Simulation summary

CdTe by r²SCAN+rVV10 → volume 34.6 Å^3/atom [measured: volume 34.01 Å³/atom (diffraction)]
Cr4ZrN5 (space group I4/m), (310) surface by GGA-PBEsol → vacuum work function 3.41 eV
LaCuSb2 (space group I4/mmm), (101) surface by r²SCAN → surface energy per unit area 0.78 J m-2
NiRh<sub>3</sub> (space group Pm-3m) by r²SCAN → density 11.61 g/cm3, cohesive energy E<sub>c</sub> 5.22 eV per atom, density of states at the Fermi energy 0.945 per eV per atom
SiC (space group I4cm), (100) surface, slab: large by the study of adsorption in HSE06+D4 (starting from r²SCAN's structures) → energy of adsorption of hydrogen from D4-corrected HSE06 0.08 eV
MgAl28O42 (space group R3) by r²SCAN → volume 9.0 Å^3/atom
BaZnAsF (space group P4/nmm) by r²SCAN+rVV10 → formation energy per atom -2.14 eV per atom
ZnSiAs<sub>2</sub> (space group P-42c) by an optimally tuned hybrid with spin-orbit coupling → calculated bandgap 0.91 eV [measured: ZnSiAs2 (chalcopyrite, I-42d): band gap 1.7 eV (300 K, direct)]